Calculated properties

crystal & symmetry & measured & method & average volume per atom [Å³ per atom] \\
\hline
MnZnO₂ & P3m1 & - & r2SCAN meta-GGA & 12.4 \\
AlInNiO₄ & Imma & - & r²SCAN+U & 10.8 \\
Sc2AlN3 & Imm2 & - & r2SCAN meta-GGA & 11.1 \\
Se & R3̄ & volume 27.51 Å³/atom (diffraction) & r²SCAN+rVV10 & 27.2 \\
CuPdVP₂ & P2₁/m & - & r²SCAN+rVV10 & 13.3 \\
NaNiO2 & Pna21 & NaNiO2 (C2/m): volume 9.98 Å³/atom (diffraction) & HSE06 hybrid DFT & 13.1 \\
WSr₂O₄S & P2₁/c & - & r2SCAN meta-GGA & 19.3 \\
CSb₇ & Fmmm & - & r²SCAN+rVV10 & 27.1 \\
TaMg & P4/nmm & - & r2SCAN meta-GGA & 20.1 \\
Cr5B & Cmcm & - & r2SCAN meta-GGA & 11.7 \\
Ti₂MgCN₂ & P3̄m1 & - & DFT (PBEsol) & 9.8 \\
Si₃As₂Se₃ & P1̄ & - & r²SCAN+rVV10 & 25.4 \\